First-principles data

Co-Au-Ga compound CoAu2Ga2 [P3m1, No. 156] / r2SCAN (remark: doubtful) / bulk modulus B0 104 GPa
Al2Ga2SnO8 [C2/m] / MACE-MPA-0 (machine-learned potential) / Voigt–Reuss–Hill shear modulus 71.78 GPa / Young's modulus (Voigt–Reuss–Hill average) 186.2 GPa / ν (Hill average) 0.297 / vL (polycrystal) 7.151 km s⁻¹ / speed of sound (shear waves, polycrystal) 3.842 km s⁻¹ / θD from the mean sound velocity 564.9 K
Al2TeS4 [C2/m, No. 12] / PET-OMat-S+D3(BJ) (machine-learned potential) / softest optical mode frequency at q = 0 (negative if unstable) 61.20 cm^-1
Nb-Os compound Nb2Os [P-3m1, No. 164] / OFR2 / N(E) within ~0.2 eV of EF 0.600 states/eV per atom / mean Fermi velocity ⟨vF⟩ 5.846 10⁵ m/s
In3Ga2N2As3 [Cm] / r2SCAN / volume 20 Å3/atom
LaSn [Cmcm], +4.5% shear strain between [100] and [010] / LDA / N(E) within ~0.2 eV of EF 0.799 states/eV per atom / mean Fermi velocity ⟨vF⟩ 3.454 10⁵ m/s
CrSn2 [P6222], +1.5% biaxial strain in the (0001) plane, other dimensions held / HSE06 / N(E) within ~0.2 eV of EF 0.446 states/eV per atom / spin polarization P close to the Fermi level -9.57 % / largest atomic spin magnetic moment 3.785 Bohr magnetons
nickel oxide NiO [Fm-3m, No. 225], +1.6% biaxial strain parallel to (001) / LDA (remark: not the ground state; doubtful) / volume 8 Å3/atom; vs measured: unstrained NiO (Fm-3m): volume 9.12 Å³/atom (diffraction)
Pt4SiGe3 [Pmm2, No. 25], cell parameters taken from Sn4SiGe3 / PBEsol / N(E) within ~0.2 eV of EF 0.925 states/eV per atom
Sc4ZrAg5 [P4/mmm] / PET-OMAD-S (machine-learned potential) (remark: without LO-TO splitting) / ω_max(Γ) 212 cm^-1
Cs2RuCl5Br [I4mm, No. 107], +0.75% strain applied along the [100] axis / PBEsol / volume 29 Å3/atom
Sc4BSb2 [I4/mmm, No. 139], -1% biaxial strain parallel to (100) / N12 / calculated band gap 0.0 eV
Fe-Pt-Pd compound Fe4PtPd [F-43m, No. 216], collinear uudd ordering / PBEsol / largest atomic spin magnetic moment 2.110 Bohr magnetons / energy referenced to the calculation started from parallel spins 188.2 meV per Fe atom
Ru2SiGe [P21] / PET-OMat-S (machine-learned potential) / Voigt–Reuss–Hill shear modulus 78.04 GPa / Young's modulus (Voigt–Reuss–Hill average) 204.3 GPa / ν (Hill average) 0.309 / vL (polycrystal) 5.600 km s⁻¹ / speed of sound (shear waves, polycrystal) 2.943 km s⁻¹ / θD from the mean sound velocity 407.0 K
Pt2BiN3 [P21] / PET-MAD-S 1.6 (machine-learned potential) / softest optical mode frequency at q = 0 (negative if unstable) 46.02 cm^-1
Ga2Al2AsSb3 [Fmm2, No. 42], Amm2-ordered / r²SCAN50 (remark: doubtful: it includes the strain energy of another functional's geometry) / energy per atom referenced to the Pmm2 atomic arrangement -4.134 meV/atom
zinc vanadium oxide Zn3V2O8 [C2/m, No. 12] / TASK / calculated band gap 3.5 eV; vs measured: Zn3V2O8 (Cmce): band gap 2.96 eV (powder, UV-vis absorption edge with integrating sphere)
BaSc2Te4O12 [P-1] / LAK / volume 17 Å3/atom
Cs2H2Te [C2/c, No. 15], +2% biaxial strain parallel to (010) / HSE06 / volume 36 Å3/atom
In4Sb3Se [Cmmm, No. 65] / SCAN (remark: doubtful: it includes the strain energy of another functional's geometry) / formation energy per atom -0.2 eV per atom
brownmillerite Ba2In2O5, -2% strain applied along the [010] axis / PBEsol / strain energy Es 2.175 meV/atom / axial stress under uniaxial loading (tensile positive) -1.924 GPa
molybdenum copper oxide MoCuO4 [Cmmm, No. 65] / HSE12s / largest atomic spin magnetic moment 0.806 Bohr magnetons
Mg4ZnSSe4 [P1, No. 1], -2% strain applied along the [001] axis / HSE06 / volume 25 Å3/atom
barium lead sulfide Ba2PbS3 [P-3m1, No. 164], P3m1 ordering, 17% unlike pairs / PBEsol / volume 30 Å3/atom
strontium lead molybdenum oxide SrPbMo2O8 [I-4, No. 82], -1.6% strain applied along the [001] axis / r2SCAN / volume 15 Å3/atom
barium germanide Ba3Ge4 [Cmmm, No. 65] / HSE06 / calculated smallest valence-to-conduction band gap at the same k-point 0.337 eV
Mg4Te3S [Amm2] / r2SCAN / volume 32 Å3/atom
zirconium nitride Zr3N [P6322, No. 182], cell parameters taken from Zr3O / r2SCAN (remark: doubtful: the average over energy may be far from the value at the Fermi level itself, and can even change the other way) / N(E) within ~0.2 eV of EF 0.575 states/eV per atom
barium iron lead oxide Ba2FePbO6 [Fm-3m, No. 225], external pressure of 3 GPa / r2SCAN (remark: not the ground state) / volume 14 Å3/atom
Pt-Ag compound PtAg3 [Pm-3m, No. 221], [001]–[110] shear strain: +2.4% / r2SCAN / calculated band gap 0.0 eV
beryllium manganese telluride BeMnTe2 [I-42d, No. 122] / LDA / volume 24 Å3/atom
RuCo3Ag [R3m] / PBEsol / density ρ 10.35 g cm⁻³ / mean nearest-neighbour distance 2.471 Å / a 2.602 Å / cell length c 31.67 Å / mean Ag-site bond distance (CN = 12) 2.704 Å